Calculated properties

DFT (r2SCAN) predicts that Co₃Nb₂ [I4/mmm, #139] (remark: doubtful: a missing or small moment may come from starting with too little spin, or none) has an electronic density of states near the Fermi level (within about 0.2 eV) of 0.851 states/eV per atom.

hybrid DFT (HSE06) predicts that Rh₈HfIn₃ [P3m1, #156] has a volume of 16.1 Å³ per atom.

hybrid DFT (HSE06) predicts that InNiPd₂ [P4/mmm, #123] has a bulk modulus B_0 of 145 GPa.

PET-OMat-S (machine-learned potential) predicts that AuTi₄C₂As [P6̄m2, #187] (remark: without LO-TO splitting) has a highest phonon wavenumber at q = 0 (without LO–TO splitting) of 599 1/cm.

DFT (r2SCAN) gives Al4SSe5 [C2/m] a volume of 20.6 Å³ per atom.

WC gives Pb₂SrTe₃ [P3̄m1, #164] a volume of 34.4 Å³ per atom.

DFT (r2SCAN) predicts that Sb2InSn [P4/mmm] (-2% biaxial strain in the (001) plane) has a lattice strain Δd/d_0 of the (001) planes of 0.564 %.

In experiments on unstrained LaVO4 (monoclinic monazite, P21/c), the band gap is 3.4 eV (powder, 300 K, diffuse reflectance). hybrid DFT (HSE06) predicts that tetragonal LaVO4 [I41/amd] (+1.5% biaxial strain in the (001) plane) has a theoretical E_g of 4.69 eV.

DFT (r2SCAN) gives AuAgPt₆ [P4/mmm, #123] (ε_biax = +3% in the (001) plane, all other strains zero) a mean nearest-neighbour (NN) spacing of 2.850 Å, a shortest Pt–X distance (X in the first shell) of 2.847 Å and a d_max from Pt to its first coordination shell of 2.903 Å.

DFT (r2SCAN) gives Ga₂In₂As₃Sb [Fmm2, #42] a volume of 27.1 Å³ per atom.

GW (G₀W₀@r2SCAN) predicts that GaIn₇Se₄S₄ [P3m1, #156] ((0001) plane strained biaxially by +3%) has a theoretical minimum vertical band gap of 0.997 eV.

MACE-MPA-0 (machine-learned potential) gives Al₄AuNiSr₂ [Amm2, #38] (remark: without LO-TO splitting) a highest phonon wavenumber at q = 0 (without LO–TO splitting) of 326 1/cm.